Computed values

Compound, Symmetry, Case, expt., Method, Calculated band-gap energy [eV]
orthorhombic NbCrCo, Imma, at 12 GPa, -, r²SCAN+rVV10, 0.00
tetragonal Be2CuAlTe4, I-42m, at 1.5 GPa, -, HSE, 2.31
orthorhombic Zn2SnO4, Cmmm, -, -, CAM-B3LYP, 5.62
RbNaZn2Sb2, P-3m1, -, -, LDA, 0.64
LaPd4Zn, Cmmm, -1.5% biaxial strain in the (100) plane, -, HSE, 0.00
Co2FeAl, Fm-3m, -3.6% uniaxial strain along [001], -, r²SCAN, 0.00
orthorhombic MgGeZn3O5, Imm2, in the MgCdZn3O5 lattice, -, HISS, 1.35
orthorhombic WTiMo2Te8, Pmm2, -, -, HSE, 0.00
monoclinic CdZn2S3, Cc, -, -, HSE, 2.77
tetragonal HfCu6Ga, P4/mmm, -, -, HSE03, 0.00
trigonal CsScCdBr6, P312, in the CsScCdCl6 lattice, -, GW (G0W0@r²SCAN), 5.81
orthorhombic Ga3Al2AsSb4, Imm2, under uniaxial strain of +0.75% in the [010] direction, -, HSEsol, 0.89
AgPt7Ge2, Cm, -, -, LDA, 0.00
SrCa3S4, Cmmm, -, -, HSE, 3.40
W2CuCS2, P3m1, on the lattice of Nb2CuCS2, -, HSE, 0.00
hexagonal Ti4GePN2, P-6m2, -, -, WC, 0.00
Sc2NiAs, Amm2, -1% biaxial strain in the (001) plane, -, HSE, 0.00
monoclinic CaMg2PAs, Cm, -, -, DD-RSH-CAM, 2.25
cubic Cu7Sn, Fm-3m, -, -, LDA, 0.00
zinc-blende MgSe, F-43m, strained +3.6% in shear between [001] and [110], "unstrained MgSe (zincblende, F-43m): band gap = 4.0 eV", r²SCAN, 3.21
cubic Y6InBiO2, Fm-3m, -, -, HSE, 0.00
orthorhombic ZrS2, Cmc21, -, "ZrS2 (1T octahedral layered, P-3m1): band gap = 1.68 eV", DD-RSH-CAM, 1.91
hexagonal W2GaC, P63/mmc, at 3 GPa, -, GGA-PBEsol, 0.00
RuAl7, Cmmm, -, -, GGA-PBEsol, 0.00